First-principles data

When hexagonal Mg3BeO4 in P63mc, #186 is calculated with CAM-B3LYP, the computed band gap is 8.82 eV.
Experimentally, P (Cmce) has a band gap of 0.33 eV (black phosphorus (orthorhombic), 4.4 K, scanning tunneling spectroscopy). We ran r2SCAN+rVV10 on black P and found that its computed band gap is 0.00 eV.
We ran HSE06 hybrid DFT on monoclinic LaBiO2Se in P21/m, #11 and found that its computed band gap is 3.13 eV.
When cubic HgAt in F-43m, #216 (on the lattice of AgAt) is calculated with HSE06 hybrid DFT, the computed band gap is 0.00 eV.
We ran rVV10 on monoclinic TlNbOBr4 in C2, #5 (at 2 GPa) and found that its computed band gap is 0.86 eV.
We ran HSE06 hybrid DFT on V3Cu in Cmmm and found that its computed band gap is 0.00 eV.
We ran DFT (PBEsol) on tetragonal Rh2PdAuNi4Ge4 in I4mm, #107 and found that its computed band gap is 0.00 eV.
We ran r2SCAN+SOC on trigonal Zr2N in P-3m1, #164 and found that its computed band gap is 0.00 eV.
When PbS (Fm-3m) is measured, the band gap is 0.4 eV (galena). We ran DD-RSH-CAM on galena (PbS) and found that its computed band gap is 0.77 eV.
We ran r2SCAN meta-GGA on LuS2 in C2/m and found that its computed band gap is 2.20 eV.
When tetragonal MgCdPbZnSe4 in I-4, #82 is calculated with DFT (PBEsol), the computed band gap is 1.21 eV.
When tetragonal CdGdPtGe2 in I-4m2, #119 is calculated with HSE06 hybrid DFT, the computed band gap is 0.00 eV.